formula; symmetry; system; functional; remark; computed bandgap [eV]; expt.
AgMnZrS4; Imma; -; HSE06; not the ground state; 0.00; -
Sc5MnCu4(110) surface; P4/mmm, #123; film 4.5 angstroms in thickness; HISS; -; 0.00; -
HfTe2; R-3m, #166; sheet, thickness 1 layer; HSE06+D3(BJ); doubtful; 0.21; -
PbO; P63mc; sheet, 2 layers; r2SCAN+rVV10; -; 2.27; bulk PbO (tetragonal alpha-PbO, P4/nmm): band gap 1.9 eV (optical measurement)
Ag3SiTe4(100) surface; I-42m, #121; film 9.2 angstroms in thickness; HSE06; -; 0.00; -
Mo4Cr5(110) surface; I4/mmm, #139; film 6.3 angstroms in thickness; HSE06; -; 0.00; -
Y2ZrAs3; I4/mmm; (001) surface, 16.8 Å film; mBEEF; -; 0.00; -
K6Na6BiSb3; Cm, #8; -; HSE06; -; 0.76; -
Ba2PtPd(010) surface; P2_1/m, #11; film 6.9 angstroms in thickness; SG4; -; 0.00; -
TlAsS2; P-1, #2; sheet, 2 ML; SG4; -; 1.23; bulk TlAsS2 (lorandite, P21/c): band gap 1.8 eV
Zr3Ni4Si3Ge; Imm2, #44; -; r2SCAN; -; 0.00; -
La3Rh2CuIn3(10-10) surface; P-62m, #189; film 19.5 angstroms in thickness; HSE06; -; 0.00; -
AuSnBi(11-20) surface; P3m1, #156; film 6.3 angstroms in thickness; HSE06; -; 0.00; -
YScN2(001) surface; I4_1/amd, #141; film 7.0 angstroms in thickness; MS2; -; 0.63; -
Pd2CuAl; Pmmm, #47; -; HSE06; -; 0.00; -
ScPd3Au3(10-11) surface; R-3, #148; film 11.8 angstroms in thickness; r2SCAN+SOC; -; 0.00; -
PdF4; -; (100) film, thickness ≈ 12 Å; r2SCAN; doubtful: the gap is so narrow that the bands may be crossed or inverted; 0.08; -
LaCoIrGe2(100) surface; I-4m2, #119; film 8.2 angstroms in thickness; HSE06; -; 0.00; -
Y2CoAl(110) surface; P4/mmm, #123; film 7.2 angstroms in thickness; HSE06; -; 0.00; -
LuMoO4Cl(001) surface; P-1, #2; film 13.0 angstroms in thickness; PBEsol; -; 2.42; -
BaMgO2(001) surface; Pnma, #62; film 12.0 angstroms in thickness; HSE06; -; 4.25; -
Ba6RuOsN6O; R3; -; EV93; -; 0.00; -
Fe6NiPtN2; Fm-3m, #225; -; LDA; -; 0.00; -
YFeSi; P4/nmm, #129; -; AM05; -; 0.00; -